compound; symmetry; experimental value; functional; remark; result
rhombohedral Au1 O2 Sc1; No. 166; -; hybrid DFT (HSE06); without LO-TO splitting; highest Γ-point phonon frequency 678 cm⁻¹
perovskite SrGeO₃; -; band gap = 2.7 eV (cubic perovskite); hybrid DFT (HSE06); -; calculated bandgap energy 2.1 eV